Computed values

We ran PET-OMAD-S (machine-learned potential) on CsPbClBr2 (space group No. 123) (at p = 2 GPa) and found that its volume is 35.9 Å^3/atom.

We ran DFT (r2SCAN) on 4H-germanium (space group No. 194) (shear strain of +1.8% between the [1-100] and [11-20] directions) and found that its calculated bandgap energy is 0.17 eV.

When Ti3Mo3Si5 (space group No. 8) is calculated with DFT (PBE), the volume is 15.3 Å^3/atom.

We ran DFT (PBE) on ordered LiCa2Zn0.5Cd0.5 (space group No. 166) (remark: without LO-TO splitting) and found that its highest optical phonon frequency at Γ is 267 1/cm.

We ran Tersoff (force field) on 24R-carborundum (space group No. 160) (-0.5% (0001) biaxial strain) and found that its energy relative to the unstrained structure is 0.968 meV/atom and its average of the two in-plane principal stresses (tension taken as positive) is -3.022 GPa.

We ran DFT (PBEsol) on a 2D sheet of zirconium chloronitride (uniaxial ΔL/L0 = -1.5% along the in-plane direction orthogonal to a shortest lattice vector) and found that its calculated bandgap energy is 1.90 eV.

We ran DFT (PBEsol) on L11 NiCu (space group R-3m) and found that its calculated density is 9.451 g/cm³, its average nearest-neighbor distance ⟨dNN⟩ is 2.470 Å, its lattice constant a is 2.470 Å, its unit-cell edge length c is 12.19 Å and its shortest interatomic distance involving Ni is 2.470 Å.

When ordered Cd0.75Mg0.25 (space group No. 166) is calculated with LAK, the volume is 23.6 Å^3/atom. Experimentally, Cd0.75Mg0.25 (P63/mmc) has a volume of 21.22 Å³/atom (diffraction).

We ran DFT (PBEsol) on ScHfZr3AlN2 (space group P3m1) and found that its lattice constant a is 3.226 Å, its unit-cell edge length c is 14.92 Å, its calculated density is 6.818 g/cm³ and its average nearest-neighbor distance ⟨dNN⟩ is 2.453 Å.

When Sr2CP2Cl2 (space group No. 12) (-2% (001) biaxial strain) is calculated with DFT-LDA, the hole effective mass (harmonic mean over directions) is 0.724 mₑ, the energy relative to the unstrained structure is 2.132 meV/atom and the average of the two in-plane principal stresses (tension taken as positive) is -0.693 GPa.

When Li4CS6O (space group No. 157) is calculated with MACE-MPA-0 (machine-learned potential), the polycrystalline shear modulus in the Voigt-Reuss-Hill approximation is 21.12 GPa, the Young's modulus (Voigt–Reuss–Hill average) is 53.88 GPa, the elastic stiffness constant C11 is 82.52 GPa, the elastic stiffness constant C12 is 42.52 GPa, the elastic stiffness constant C13 is 13.69 GPa and the elastic stiffness constant C33 is 65.56 GPa.

We ran PET-OMAD-S (machine-learned potential) on Al4SbPS3 (space group No. 187) and found that its elastic stiffness constant C11 is 147.0 GPa, its elastic stiffness constant C12 is 73.44 GPa, its elastic stiffness constant C13 is 38.84 GPa, its elastic stiffness constant C33 is 113.6 GPa and its elastic stiffness constant C44 is -9.89 GPa.

We ran DFT (PBE) on gold (-0.8% (001) biaxial strain) and found that its density of electronic states g(E) within roughly 0.2 eV on either side of the Fermi level is 0.282 states/eV per atom and its mean carrier speed at the Fermi energy is 13.48 10⁵ m/s.

When Ca2BiNbO6 (space group No. 87) is calculated with DFT (r2SCAN), the volume is 14.1 Å^3/atom.

When ordered W0.25Mo0.75Te2 (space group No. 44) is calculated with rev-vdW-DF2 (remark: doubtful), the electron effective mass m* is 0.48 mₑ.

We ran PET-MAD-S 1.6 (machine-learned potential) on Ge5CSi10 (space group P1) and found that its E_f is 0.10 eV/atom.